Calculations on monoclinic Y5Sc4GaGe3 (Cm) with r2SCAN meta-GGA yield a mean atomic volume of 24.2 Å³ per atom.
With r2SCAN+rVV10, we obtain for orthorhombic ScGaO3 (Pna21) a mean atomic volume of 11.2 Å³ per atom.
With r2SCAN meta-GGA, we obtain for orthorhombic Ca2Co2GeN (Immm) a mean atomic volume of 17.2 Å³ per atom.
With r2SCAN+rVV10, we obtain for Cs6TiS4 (P63mc) a mean atomic volume of 37.9 Å³ per atom.
Calculations on CeNiGa (P-62m) with r2SCAN meta-GGA yield a mean atomic volume of 17.9 Å³ per atom.
With r2SCAN meta-GGA, we obtain for monoclinic Ca2Cu6As5 (C2/m) a mean atomic volume of 17.0 Å³ per atom.
Calculations on trigonal TlTaTeO6 (P312) with r2SCAN meta-GGA yield a mean atomic volume of 16.7 Å³ per atom.
Calculations on double perovskite Lu2NiMnO6 with r2SCAN+U yield a mean atomic volume of 10.5 Å³ per atom.
With r2SCAN meta-GGA, we obtain for Na2ZnSiO4 (Pc) a mean atomic volume of 12.5 Å³ per atom. Experimentally, Na2ZnSiO4 (Pc) has a volume of 12.51 Å³/atom (diffraction).
Calculations on Ni5Ru2 (C2/c) with r2SCAN meta-GGA yield a mean atomic volume of 11.5 Å³ per atom.
Calculations on orthorhombic Cd4SeS3 (Pmn21) with r2SCAN meta-GGA yield a mean atomic volume of 26.2 Å³ per atom.
With r2SCAN+rVV10, we obtain for orthorhombic Sr2CoO3 (Immm) a mean atomic volume of 14.2 Å³ per atom.
Calculations on cubic Fe7Si (Fm-3m) with r2SCAN meta-GGA yield a mean atomic volume of 11.8 Å³ per atom.
With r2SCAN meta-GGA, we obtain for orthorhombic SrSn2O3 (Pnma) a mean atomic volume of 18.7 Å³ per atom.
Calculations on orthorhombic MgCdZn2O4 (Pmn21) with r2SCAN meta-GGA yield a mean atomic volume of 12.8 Å³ per atom.
Calculations on hexagonal RbMg(CO3)F (P-62m) with r2SCAN meta-GGA yield a mean atomic volume of 13.2 Å³ per atom. In experiments on RbMg(CO3)F (P-62m), the volume is 13.21 Å³/atom (293 K, diffraction).
Calculations on orthorhombic Ga8SiO14 (Pmc21) with r2SCAN meta-GGA yield a mean atomic volume of 12.6 Å³ per atom.
Calculations on monoclinic Y6C3Se2 (C2/m) with rev-vdW-DF2 yield a mean atomic volume of 21.1 Å³ per atom.
Calculations on monoclinic strontium selenate (P21/c) with r2SCAN+rVV10 yield a mean atomic volume of 14.3 Å³ per atom. Experiment gives SrSeO4 (P21/c) a volume of 14.52 Å³/atom (diffraction).
With r2SCAN meta-GGA, we obtain for wurtzite cadmium(II) sulfide (P63mc) a mean atomic volume of 25.4 Å³ per atom. Experiment gives it a volume of 25.12 Å³/atom (diffraction).
With r2SCAN meta-GGA, we obtain for TaMo4 (I4/mmm) a mean atomic volume of 16.1 Å³ per atom.
Calculations on MgO2 (Pa-3) with r2SCAN meta-GGA yield a mean atomic volume of 9.4 Å³ per atom.
With r2SCAN meta-GGA, we obtain for tetragonal CeRu2Ge2 (I4/mmm) a mean atomic volume of 18.2 Å³ per atom.
With r2SCAN meta-GGA, we obtain for monoclinic Y6RhS5 (C2/m) a mean atomic volume of 21.7 Å³ per atom.